Calculated properties

ZrTa3C4 (C2/m) by r2SCAN => D_calc 12.29 g/cm3, energy above the lowest-energy combination of other phases 2 meV atom⁻¹, E_coh per atom 8.29 eV per atom, DOS at EF 0.29 per eV per atom
wurtzite LaN (P63mc) by r²SCAN+rVV10 => mean atomic volume 21.6 Å3/atom [experiment: LaN (Fm-3m): volume 18.30 Å³/atom (diffraction)]
rhombohedral LuCuO2 (R-3m) by r2SCAN => D_calc 7.70 g/cm3, energy above the lowest-energy combination of other phases 28 meV atom⁻¹, E_coh per atom 6.01 eV per atom
tetragonal Rb6Ba3P4S16 (I-4c2) by r²SCAN+rVV10 => calculated band-gap energy 2.80 eV
orthorhombic Ba2SrYPd4 (Pmm2) by r2SCAN => D_calc 6.56 g/cm3, E_coh per atom 3.92 eV per atom, DOS at EF 0.46 per eV per atom
LaPtSi3 (I4mm), (100) surface by r2SCAN => E_surf 1.10 J/m2
(103)-oriented tetragonal CsPd2Sb2 surface (I4/mmm) by r²SCAN+rVV10 (remark: perhaps lowered by a distortion) => E_surf 0.43 J/m2
hexagonal Li2Pt (P6/mmm) by PBE => magnetic moment 0.00 μB/atom
monoclinic SnB2O5 (C2) by r2SCAN => mean atomic volume 16.4 Å3/atom
rhombohedral SrHgO2 (R-3m), sodium replacing strontium by r²SCAN, against HSE06's band edges => EA − EV of the dopant 0.85 eV, depth ΔE of the deepest defect level from the closer of Ec and Ev 0.85 eV
rutile TaO2 by r2SCAN => formation enthalpy -2.81 eV per atom
In4AsP3 region 0.8 µm thick with a doping level of 1 × 10¹⁵ cm⁻³ by PBE bands matched to HSE06, with golden-rule ionisation and PBE phonon scattering in an energy-diffusion equation => field strength for a hole impact ionisation rate of 10⁴ per cm 0.373 MV/cm
YNi2 (Fd-3m) by r2SCAN => D_calc 7.59 g/cm3, energy above the lowest-energy combination of other phases 5 meV atom⁻¹, E_coh per atom 4.84 eV per atom, DOS at EF 0.39 per eV per atom
ReOs (Pmma) by r2SCAN => mean atomic volume 14.3 Å3/atom
(111)-oriented orthorhombic FeSb surface (Cmcm) by RPBE => Ead of H using RPBE 0.17 eV, Ead of O using RPBE 0.94 eV, RPBE adsorption energy of H relative to that of O -0.76 eV
(210)-oriented orthorhombic TiIrGe surface (Pnma) by r2SCAN => E_surf 1.74 J/m2